Calculated properties

Al2PAs (space group Pmn21), -2.4% uniaxial strain along [010] by DFT-PBEsol -> longest As–X distance (X = first-shell neighbor) 2.465 Å, mean transverse normal strain 0.631 %
AlHf2 (space group #63) by MACE-MPA-0 (machine-learned potential) -> frequency of the lowest Γ-point optical mode (negative values denote imaginary frequencies) 43.50 cm-1
AlB2-type TaB2 (space group P6/mmm), +2.4% uniaxial strain along [11-20] by PET-MAD-S 1.6 (machine-learned potential) -> mean atomic volume 9.2 Å³/atom; vs lab value: unstrained TaB2 (P6/mmm): volume = 8.90 Å³/atom (diffraction)
Hg2Mg3Te5 (space group #119) by DFT-PBEsol -> harmonic mean of the directional hole effective masses 0.237 m_0, shear modulus (VRH average) 12.51 GPa, VRH Young's modulus 33.86 GPa, C11 60.15 GPa, C12 23.22 GPa
Y2GeC (space group #194) by DFT-PBEsol -> bulk elastic modulus 89 GPa
C2H6N10S2 (space group P-1), at 3 GPa by r²SCAN+D3(BJ) -> lattice parameter along the a axis 5.388 Å, unit cell dimension b 5.575 Å, cell parameter along the c axis 6.756 Å, D_calc 2.075 g cm⁻³, average nearest-neighbor distance 1.249 Å, min. N–1NN distance 1.034 Å
Mg2Zn2SeTe3 (space group P3m1) by SevenNet-0+D3(BJ) (machine-learned potential) -> frequency of the lowest Γ-point optical mode (negative values denote imaginary frequencies) 27.40 cm-1
C9H8BrNO (space group #2) by MACE-MPA-0+D3(BJ) (machine-learned potential) -> mean atomic volume 10.7 Å³/atom; vs lab value: volume = 10.67 Å³/atom (298 K, diffraction)
AlGaIn5As7 (space group #160) by DFT-r2SCAN -> lattice parameter along the a axis 3.936 Å, cell parameter along the c axis 67.97 Å, D_calc 6.530 g cm⁻³, average nearest-neighbor distance 2.760 Å
inverse Heusler CoFe2Ge, uniaxial [001] strain of +2%, laterally clamped by rMS-RPBEl -> total magnetic moment per atom 1.27 Bohr magnetons per atom; vs lab value: unstrained CoFe2Ge (F-43m): saturation moment per atom = 1.35 μB (polycrystal, 5 K, SQUID magnetometry at 5 T)
MnBO3 (space group #167) by PBEsol+SOC -> total magnetic moment per atom 0.80 Bohr magnetons per atom
Ag2Nb (space group #71) by DFT-PBEsol -> mean atomic volume 16.7 Å³/atom
In8Pd (space group #139) by DFT-PBEsol (remark: doubtful) -> mean density of states in a window of roughly ±0.2 eV centred on EF 0.467 states/eV per atom
HgZn3S2Se2 (space group #160) by DFT-HSE06 -> computed smallest direct gap 1.730 eV
NiSr2O3Br (space group #129) by DFT-PBEsol -> frequency of the lowest Γ-point optical mode (negative values denote imaginary frequencies) 38.53 cm-1
Pb2Zr3HfAs2 (space group #156) by DFT-PBEsol -> frequency of the lowest Γ-point optical mode (negative values denote imaginary frequencies) 54.00 cm-1
Pb2TlKBr6 (space group #146) by AM05 -> me* 0.57 m_0
ZnCdMg4S6 (space group #10) by TASK -> me* 0.38 m_0
NiAs-type titanium monotelluride by DFT-r2SCAN -> lattice parameter along the a axis 3.706 Å, cell parameter along the c axis 7.177 Å, D_calc 6.826 g cm⁻³, average nearest-neighbor distance 2.792 Å, min. Ti–1NN distance 2.792 Å, longest Ti–X distance (X = first-shell neighbor) 2.792 Å; vs lab value: a = 3.84 Å (hP4)
BiAl2O5 (space group #15) by DFT-r2SCAN -> E_f -2.35 eV per atom
molybdenum sesquisulfide (space group #11) by PET-OMat-S (machine-learned potential) -> mean atomic volume 16.7 Å³/atom; vs lab value: volume = 16.48 Å³/atom (diffraction)
MnSi2 (space group P4/mmm) by DFT-PBEsol -> E_f -0.21 eV per atom
AuLa2LiO2S2 (space group #115) by DFT-r2SCAN -> me* 0.38 m_0
BaOsPtO6 (space group P-31c) by MACE-MPA-0 (machine-learned potential) -> shear modulus (VRH average) 32.72 GPa, VRH Young's modulus 87.81 GPa, C11 161.5 GPa, C12 85.39 GPa, C13 60.95 GPa, C33 116.5 GPa
SnNbTiHf (space group #99), +1.6% (001) biaxial strain, out-of-plane dimension fixed by DFT-HSE06 -> computed electronic band gap 0.00 eV
Ge4STe3 (space group #160), +1% (0001) biaxial strain, out-of-plane dimension fixed by TPSSh -> computed electronic band gap 0.68 eV
SnBi2PbO6 (space group R3) by MACE-MPA-0 (machine-learned potential) -> C44 18.61 GPa, ν_VRH 0.391, polycrystalline longitudinal sound velocity 3.133 km s⁻¹, transverse elastic wave velocity in the polycrystal 1.324 km s⁻¹, Debye temperature (elastic) 174.6 K
AlNb2 (space group #139), at the lattice parameters of Nb2In by DFT-HSE06 -> computed electronic band gap 0.00 eV; vs lab value: unstrained AlNb2 (phase not stated): band gap = 0 eV (metallic, no gap)
GaLaOSe2 (space group #129) by MGGAC -> me* 1.20 m_0
AlPd2Hf (space group #194) by DFT-PBEsol -> mean atomic volume 16.5 Å³/atom
Sr2NiTeO6 (space group Immm), spins up-up-down by LDA (VWN) -> largest single-site spin moment (m_max) 1.410 μ_B, energy measured from the state obtained with initially parallel spins -104.9 meV per Ni atom
AgSrAs (space group #194) by DFT (LDA) (remark: doubtful: it includes the strain energy of another functional's geometry) -> energy difference ΔE with respect to the P-6m2 phase -44.72 meV atom⁻¹